First-principles data

NaTlSe2 (P-6m2, hexagonal)
functional: PET-OMAD-S (machine-learned potential)
shear modulus (Hill average): 5.16 GPa
Young's modulus (Hill average): 14.37 GPa
elastic constant C11: 31.97 GPa
elastic constant C12: 20.54 GPa
elastic constant C13: 17.18 GPa
elastic constant C33: 27.88 GPa

fluorite-type CoSi2 (Fm-3m)
functional: optB88-vdW
lowest optical phonon at the zone centre (negative if imaginary): 314.5 cm⁻¹

InTlSe2 (R3m, rhombohedral)
functional: AM05
calculated band gap: 0.00 eV
experiment: InTlSe2 (I4/mcm): band gap = 1.18 eV (300 K, optical absorption edge)

FrPtO2 (Cmcm, orthorhombic)
functional: HSE
density of states within about 0.4 eV of the Fermi level: 0.382 states/eV per atom

Sn3PbSe2Te2 (Fmm2)
functional: B3LYP
energy of mixing from Pb2SeTe and Sn2SeTe in the Pmm2 structure: 0.284 meV/atom

In3GaS3Se3 (R3)
functional: r²SCAN
energy of formation: -0.64 eV per atom

LuHOSe (P21/m, monoclinic)
functional: TASK
remark: doubtful
hole mass (harmonic mean over directions): 0.802 m_e

zinc-blende AlN, +1.5% uniaxial strain along [001]
functional: MEAM (force field)
volume: 10.4 Å³ per atom
experiment: unstrained AlN (P63mc): volume = 10.43 Å³/atom (diffraction)

InAl3N4 (Amm2), -1.5% biaxial strain in the (001) plane
functional: HSE12
calculated band gap: 3.59 eV

Mg4ZnO5 (Immm, orthorhombic)
functional: GGA-PBEsol
remark: without LO-TO splitting
top optical phonon: 609 cm⁻¹

Ba2Ag2CoO2Se2 (I4/mmm)
functional: PET-OMat-S (machine-learned potential)
remark: without LO-TO splitting
top optical phonon: 351 cm⁻¹

Au2Sb (P63/mmc, hexagonal)
functional: GGA-PBEsol
volume: 21.3 Å³ per atom

Mg2Sc3Ag (P4/mmm, tetragonal)
functional: r²SCAN+D3(BJ)-ATM
density of states within about 0.2 eV of the Fermi level: 0.868 states/eV per atom

Pb4STe3 (C2/m, monoclinic), +1.5% uniaxial strain along [010]
functional: HSE
calculated band gap: 1.05 eV

KLi2P (R3m, rhombohedral)
functional: DFT-LDA
volume: 22.3 Å³ per atom

PdAg5 (Cmmm, orthorhombic), +1.6% biaxial strain in the (100) plane
functional: EAM (force field)
energy relative to the unstrained cell: 2.074 meV/atom
mean in-plane stress, positive in tension: 1.178 GPa

LaTaN2O (Pmc21, orthorhombic)
functional: r²SCAN
calculated band gap: 1.47 eV
experiment: LaTaN2O (perovskite): optical gap = 2.0 eV (powder, from absorption onset wavelength, diffuse reflectance)

Zn4S3Te (R3m), -4.5% uniaxial strain along [0001]
functional: HSE
mean transverse strain: 1.156 %

ZrTiSi2O8 (Immm)
functional: TASK
calculated band gap: 2.25 eV

Ba2Fe2Rh2BiAs3 (C2)
functional: r²SCAN
mean distance from the Bi site to its 4 nearest neighbours: 2.621 Å

BeAg2GeO4 (I-4)
functional: r²SCAN
lattice constant a: 4.955 Å
lattice constant c: 7.670 Å
density: 6.374 g/cm³
mean distance to the nearest neighbour: 1.847 Å

Fe5Rh (C2/m, monoclinic)
functional: PBEsol+SOC
net moment: 2.31 μB per atom

MgCdZnO3 (P3m1, trigonal), at 10 GPa
functional: r²SCAN
volume: 12.4 Å³ per atom

CaPtN (P4/mmm, tetragonal)
functional: GGA-PBEsol
resistivity times mean free path, ρλ (mean over directions): 11.95 10⁻¹⁶ Ω m²
resistivity times mean free path, ρλ (in the basal plane): 90.48 10⁻¹⁶ Ω m²
resistivity times mean free path, ρλ (along c): 4.367 10⁻¹⁶ Ω m²
Poisson's ratio (Hill average): 0.282
longitudinal speed of sound in a polycrystal: 4.765 km/s
transverse speed of sound in a polycrystal: 2.626 km/s